Calculated properties

Task: estimate the MACE-MPA-0 (machine-learned potential) result for Ca3ZnO4 (space group Cmmm).
Answer: lowest zone-centre optic mode frequency (negative when imaginary) -60.06 cm^-1

Task: estimate the TASK result for SiH3Br (space group Cmc2_1) (at 3 GPa).
Answer: computed minimum direct band gap 6.448 eV

Task: estimate the LDA result for Sr2Sb2O7 (space group Imma).
Answer: computed electronic band gap 1.61 eV
Experimentally, it has a band gap of 4.0 eV (weberite).

Q: What does r²SCAN+D3(BJ) give for TeSe2 (space group C2) (remark: without LO-TO splitting)?
A: The highest Γ-point phonon frequency is 198 cm^-1.

Q: What does HSE06 give for TiZn2Si (space group P4/mmm)?
A: The density of electronic states g(E) within roughly 0.2 eV on either side of the Fermi level is 0.211 states/eV per atom, the average Fermi velocity is 8.305 10⁵ m/s, the arithmetic mean of the Voigt and Reuss shear moduli is 81.55 GPa, the Young's modulus E in the Hill approximation is 200.6 GPa, the stiffness matrix element C11 is 238.4 GPa and the stiffness matrix element C12 is 77.87 GPa.

Q: What does GGA-PBEsol give for Ba2ZrSnO6 (space group I4/m)?
A: The heat of formation is -2.87 eV/atom.

Q: What does r²SCAN give for CaAg2Ge2 (space group I4/mmm) (-2% uniaxial strain along [110])?
A: The cell volume per atom is 20.2 A^3/atom.
In the lab, unstrained CaAg2Ge2 (I4/mmm) shows a volume of 20.49 Å³/atom (diffraction).

Task: estimate the GGA-PBEsol result for IrPdCuGa (space group F-43m).
Answer: stiffness matrix element C44 114.4 GPa, Poisson's ratio (Hill) 0.353, longitudinal sound velocity vl (polycrystalline) 4.845 km s⁻¹, transverse sound velocity vt of the polycrystalline aggregate 2.312 km s⁻¹ and θD from elastic constants 326.7 K

Q: What does MS-B86bl give for KNbO3 (space group Amm2)?
A: The cell volume per atom is 13.7 A^3/atom.
Experiment gives it a volume of 12.94 Å³/atom (diffraction).

Task: estimate the r²SCAN result for MgSe (space group R3m) (+1.6% uniaxial strain along [1-100]).
Answer: mean transverse strain ε_trans -0.540 %

Q: What does r²SCAN-L give for Ga2Al2BN5 (space group R3m)?
A: The heat of formation is -0.91 eV/atom.

Q: What does GGA-PBEsol give for Bi2O2Se (space group I4/mmm) (+3% biaxial strain in the (100) plane)?
A: The computed minimum direct band gap is 1.049 eV.

Q: What does GGA-PBEsol give for Pb2CdSnTe4 (space group R3m)?
A: The arithmetic mean of the Voigt and Reuss shear moduli is 19.35 GPa, the Young's modulus E in the Hill approximation is 51.19 GPa, the stiffness matrix element C11 is 74.22 GPa, the stiffness matrix element C12 is 33.42 GPa, the stiffness matrix element C13 is 38.20 GPa and the stiffness matrix element C33 is 65.18 GPa.

Q: What does GFN1-xTB (tight binding) give for Ga7P5Sb2 (space group R3m)?
A: The cell volume per atom is 24.2 A^3/atom.

Q: What does BEEF-vdW give for YLuZnIn (space group I-4m2)?
A: The density of electronic states g(E) within roughly 0.4 eV on either side of the Fermi level is 0.677 states/eV per atom and the Y2ZnIn–Lu2ZnIn mixing energy (Fm-3m endmembers as reference) is 0.486 meV atom⁻¹.

Task: estimate the HSE06 result for LaIrCo2 (space group C2/m).
Answer: magnetization M 1.01 μB/atom

Task: estimate the rMS-RPBEl result for CuInSnTe3Se (space group P1) (remark: doubtful: it includes the strain energy of another functional's geometry).
Answer: heat of formation -0.22 eV/atom

Task: estimate the r²SCAN result for YBiOS2 (space group Ima2).
Answer: hole effective mass (harmonic mean over directions) 0.633 m0 and maximum phonon frequency at Γ (simulation cell) 521.6 cm^-1

Q: What does PBEsol+DMFT give for TaRu (space group Cmmm)?
A: The computed electronic band gap is 0.00 eV.

Q: What does HSE06 give for CaPt3ZnAl (space group P2/m)?
A: The heat of formation is -0.94 eV/atom.

Task: estimate the DD-RSH-CAM result for MgOF (space group C2/m).
Answer: computed electronic band gap 9.25 eV

Task: estimate the r²SCAN+SOC result for MoB3 (space group R-3m).
Answer: cell volume per atom 9.1 A^3/atom

Task: estimate the GGA-PBEsol result for HfScCu (space group P4/mmm).
Answer: heat of formation -0.09 eV/atom

Task: estimate the HSE03 result for Ti2MoWGe4Si4 (space group C222).
Answer: density of electronic states g(E) within roughly 0.4 eV on either side of the Fermi level 0.268 states/eV per atom and maximum phonon frequency at Γ (simulation cell) 407.8 cm^-1

Q: What does GGA-PBEsol give for NiTeSe (space group P3m1) (on the lattice of PdTeSe)?
A: The basal-plane ρe-ph at 300 K is 28.55 uOhm cm, the phonon-limited resistivity along the c axis at 300 K is 35.69 uOhm cm, the dimensionless electron–phonon coupling λel-ph is 0.503 and the average distance an electron travels between collisions at 300 K is 5.305 nm.

Task: estimate the LDA result for Mg4SSeTe2 (space group R3m) (remark: doubtful: it includes the strain energy of another functional's geometry).
Answer: heat of formation -1.06 eV/atom

Q: What does r²SCAN+D3(BJ) give for NaAg3HfS4 (space group P-43m)?
A: The static dielectric constant is 6.6.

Q: What does r²SCAN give for B1 BaO ((001) biaxial strain, ε = -1.2%)?
A: The static dielectric constant is 77.8.
When unstrained BaO (rocksalt, Fm-3m) is measured, the static permittivity is 34.

Task: estimate the HSE06 result for SrRh2As2 (space group I4/mmm) (+1.2% uniaxial strain along [001]).
Answer: lowest zone-centre optic mode frequency (negative when imaginary) 94.49 cm^-1

Task: estimate the Tersoff (force field) result for SiGe (space group P-6m2) (shear strain of +1.2% between the [0001] and [11-20] directions).
Answer: E_strained − E_unstrained 0.479 meV atom⁻¹ and shear stress component 0.601 GPa

Task: estimate the r²SCAN result for Pb5SSe3Te (space group R3m).
Answer: lowest zone-centre optic mode frequency (negative when imaginary) 12.84 cm^-1

Task: estimate the r²SCAN+rVV10 result for MgCdSi2P4 (space group I-4).
Answer: heat of formation -0.40 eV/atom